Task: estimate the PBE result for Ge1 Hf1 O8 Si1 Zr1 [I-4m2] (-1.5% uniaxial strain along [110]).
Answer: mean transverse strain 0.539 %

Task: estimate the PBE result for Al4P3As [P-4m2].
Answer: transverse speed of sound in a polycrystal 4.122 km/s and elastic Debye temperature 490.4 K

Task: estimate the PBEsol result for iron monoaluminide [Pm-3m].
Answer: magnetic moment 0.35 μB/atom

Q: What does PBE give for Cd1 Ge1 Li2 Se4 [I-42m]?
A: The bulk modulus is 33 GPa.

Experimentally, unstrained NaOH (P21/m) has a volume of 10.98 Å³/atom (diffraction).
Q: What does PBEsol give for orthorhombic sodium hydroxide (+1.5% biaxial strain in the (001) plane)?
A: The volume is 10.7 Å³/atom.

Q: What does SevenNet-0+D3(BJ) (machine-learned potential) give for Bi3SbS6 [R3m]?
A: The formation energy is -0.44 eV/atom.

Q: What does SCAN give for a 2D form of boron phosphide?
A: The computed band gap is 1.14 eV.

Task: estimate the HSE06@PBE result for InGa3Se4 [P3m1] (-1% biaxial strain in the (0001) plane).
Answer: computed smallest direct gap 1.472 eV

Task: estimate the HSE06@PBE result for CaZn2P2 [P-3m1].
Answer: computed band gap 1.58 eV

Task: estimate the PBEsol result for rhodplumsite (Rh3Pb2S2).
Answer: volume 18.6 Å³/atom

Q: What does PET-MAD-S 1.6 (machine-learned potential) give for Li4ZrS3O [Cmc21] (-1.6% uniaxial strain along [100])?
A: The energy relative to the unstrained cell is 0.775 meV/atom and the uniaxial stress, positive in tension is -0.875 GPa.

Q: What does r2SCAN+rVV10 give for Ir1 Pb1 Th1 [P-62m]?
A: The volume is 23.3 Å³/atom.

Task: estimate the PBE result for O4 Ti1 V1 [I-4m2] (+2.4% biaxial strain in the (110) plane).
Answer: density of states within about 0.2 eV of the Fermi level 0.524 states/eV per atom, spin polarisation near the Fermi level 96.77 % and largest spin moment on one atom 0.972 μB

Task: estimate the PET-OMAD-S (machine-learned potential) result for Au1 In1 Se1 Te1 [R3m].
Answer: shear modulus (Hill average) 22.03 GPa, Young's modulus (Hill average) 59.65 GPa, elastic constant C11 98.46 GPa, elastic constant C12 53.58 GPa, elastic constant C13 54.43 GPa and elastic constant C33 90.32 GPa

Q: What does PBE give for manganese ditelluride [Pa-3] (+3% biaxial strain in the (110) plane)?
A: The magnetic moment is 1.08 μB/atom.

Task: estimate the LDA result for S1 Se3 W2 [P3m1] (-0.5% uniaxial strain along [1-100]).
Answer: computed band gap 0.75 eV